compound & space group & theory & cell volume per atom [Å^3/atom] & observed \\
\hline
ZrTi5Ga2C2 & Amm2 & HISS & 14 & - \\
silver aluminum sulfide & No. 156 & HSE06 & 18 & volume 18.14 Å³/atom (diffraction) \\
Ni$_{5}$AlIn$_{2}$ & No. 65 & r2SCAN & 13 & - \\
I6KRb2Tl3 & C2/m & PET-OMAD-S (machine-learned potential) & 44 & - \\
PdAuBi$_{6}$ & No. 148 & PET-OMAD-S (machine-learned potential) & 28 & - \\
LaRhSi & No. 198 & r2SCAN+D3(BJ)+SOC & 21 & - \\
TaMn & No. 221 & MACE-MPA-0 (machine-learned potential) & 14 & - \\
GdBiO3 & Cm & PBEsol & 17 & - \\